Computed values

crystal, symmetry, case, expt., method, remark, result
hexagonal close-packed Ag, -, -1% isotropic strain within the (0001) plane, -, PET-OMat-S (machine-learned potential), -, E(ε) − E(0) 1.345 meV per atom; average in-plane stress (σxx + σyy)/2 (tensile > 0) -1.337 GPa
hexagonal NbMoN₂, "P6̄m2, No. 187", -, -, TPSS, -, density of electronic states g(E) within roughly 0.2 eV on either side of the Fermi level 0.474 states/eV per atom; Fermi-surface average of vF 3.909 10⁵ m/s
orthorhombic CuTaS₃, "Pnma, No. 62", +0.5% isotropic strain within the (001) plane, unstrained CuTaS3 (Pnma): volume 19.80 Å³/atom (diffraction), GGA-PBEsol, -, V/N 19.1 Å³/atom
Sc5In2N7, Immm, -0.8% uniaxial strain along [100], -, GGA-PBEsol, -, calculated Eg (direct) 0.795 eV
tetragonal PbTiO₃, -, -2% isotropic strain within the (001) plane, -, GW (G0W0@LDA), -, calculated Eg (direct) 4.202 eV
monoclinic Sc₂Ga₂SiO₈, "C2/m, No. 12", -, -, MACE-MPA-0 (machine-learned potential), -, formation energy -2.80 eV atom⁻¹
tetragonal MgGeO₂, "P4mm, No. 99", at a pressure of 6 GPa, -, GLLB-SC, -, calculated band-gap energy 2.70 eV
tetragonal In₃As₂Sb, "I4̄m2, No. 119", -, -, PBE+D4, doubtful, elastic constant C44 28.68 GPa; VRH Poisson's ratio 0.308; empirically estimated Vickers hardness 3.289 GPa; aggregate compressional wave velocity VP 3.767 km/s; S-wave velocity of the polycrystalline material 1.985 km/s; Debye temperature from elastic constants 210.7 K
monoclinic Pt₃Ni₅Si₈, "Cm, No. 8", -, -, PET-OMat-S (machine-learned potential), -, polycrystalline shear modulus in the Voigt-Reuss-Hill approximation 66.81 GPa; Young's modulus (Voigt–Reuss–Hill average) 177.1 GPa
rhombohedral Ga₄PAsSb₂, "R3m, No. 160", -, -, SevenNet-l3i5 (machine-learned potential), -, polycrystalline shear modulus in the Voigt-Reuss-Hill approximation 24.80 GPa; Young's modulus (Voigt–Reuss–Hill average) 63.83 GPa; elastic constant C11 87.31 GPa; elastic constant C12 34.79 GPa; elastic constant C13 28.92 GPa; elastic constant C33 89.23 GPa
monoclinic GeSi₂N₄, "Pm, No. 6", +2% [010] uniaxial strain, -, LDA, -, unit cell dimension a 7.699 Å; b-axis lattice constant 3.016 Å; unit cell dimension c 7.706 Å; ρ_calc 3.951 g cm⁻³; avg. NN distance rNN 1.752 Å; d_min(Si–first shell) 1.716 Å
3R beta-In₂Se₃, -, -, -, PBE+D3(BJ), -, lowest q = 0 optical phonon frequency ν_opt (minus sign if imaginary) -55.50 cm^-1
cubic Ni₃AgN, "Pm3̄m, No. 221", -, -, HSE03, -, calculated band-gap energy 0.00 eV
trigonal LaLuO₃, "P3m1, No. 156", -, -, MACE-MPA-0 (machine-learned potential), -, formation energy -3.62 eV atom⁻¹
rhombohedral Ga₅N₂P₂As, "R3m, No. 160", -2% [0001] uniaxial strain, -, PET-MAD-S 1.6 (machine-learned potential), -, V/N 16.8 Å³/atom
tetragonal Sc₂MnS₄Cl₂, "I4/mmm, No. 139", [110]–[001] shear strain: +2.25%, -, LDA, -, density of electronic states g(E) within roughly 0.2 eV on either side of the Fermi level 0.512 states/eV per atom; largest local magnetic moment (spin contribution) 3.642 μB; E(ε) − E(0) -6.632 meV per atom; τ -0.086 GPa
rhombohedral KNaO₈I₂, "R3̄m, No. 166", -, -, SevenNet-l3i5+D3(BJ) (machine-learned potential), -, formation energy -0.78 eV atom⁻¹
orthorhombic PtNiGe₂, "Pmc2₁, No. 26", -1.2% [010] uniaxial strain, -, PET-OMat-S (machine-learned potential), -, V/N 15.2 Å³/atom
SnTiO4, F-43m, -, -, GGA-PBEsol, -, low-frequency dielectric constant 4.8
monoclinic Al₇InN₄P₄, "Cm, No. 8", +1% isotropic strain within the (010) plane, -, LDA, -, E(ε) − E(0) 2.393 meV per atom; average in-plane stress (σxx + σyy)/2 (tensile > 0) 2.552 GPa
pyrite-type OsSe₂, -, -3.6% isotropic strain within the (001) plane, -, MACE-MPA-0 (machine-learned potential), -, E(ε) − E(0) 69.31 meV per atom; average in-plane stress (σxx + σyy)/2 (tensile > 0) -18.19 GPa
monoclinic TiMoGe₂Si₂, "C2, No. 5", +2.4% biaxial (100) strain at constant perpendicular cell length, -, r2SCAN+rVV10, -, calculated band-gap energy 0.00 eV
tetragonal InGaN₂, "P4̄m2, No. 115", -2% [100] uniaxial strain, -, GFN1-xTB (tight binding), -, V/N 14.7 Å³/atom
GeSe, -, "sheet, +2.25% uniaxial strain along a shortest lattice vector", -, LDA, -, ionisation energy 4.57 eV
WMoTe4, Cm, -, -, LDA, doubtful, average electron effective mass 0.52 m_e
alpha-quartz SiO₂, "P3₁21, No. 152", at a pressure of 5 GPa, -, Vashishta (force field), -, lowest q = 0 optical phonon frequency ν_opt (minus sign if imaginary) 131.3 cm^-1
trigonal HfZrN₂, "P3m1, No. 156", -, -, GGA-PBEsol, -, ρ_calc 10.69 g cm⁻³; avg. NN distance rNN 2.256 Å; unit cell dimension a 3.142 Å; unit cell dimension c 21.66 Å
β-Si₃N₄, "P6₃/m, No. 176", at a pressure of 6 GPa, Si3N4 (P63/m) at ambient pressure: electronic permittivity 4, GGA-PBEsol, -, "lowest q = 0 optical phonon frequency ν_opt (minus sign if imaginary) 169.0 cm^-1; orientationally averaged electronic relative permittivity εr,∞ 4.275"
BaS, P63/mmc, started as NiAs type, "BaS (phase not stated): smallest direct gap 3.94 eV (2 K, at X)", GGA-PBEsol, -, calculated Eg (direct) 2.256 eV
2H-CuInO₂, "P6₃/mmc, No. 194", -, CuInO2 (R-3m): volume 13.60 Å³/atom (diffraction), PET-OMAD-S (machine-learned potential), -, V/N 13.7 Å³/atom
tetragonal AgNdO₂, "I4₁/amd, No. 141", -, -, GGA-PBE, -, unit cell dimension a 4.675 Å; unit cell dimension c 11.70 Å; ρ_calc 7.382 g cm⁻³; avg. NN distance rNN 2.381 Å
TaW3S4Se4, P3m1, -1% uniaxial strain along [1-100], -, GFN1-xTB (tight binding), -, V/N 17.7 Å³/atom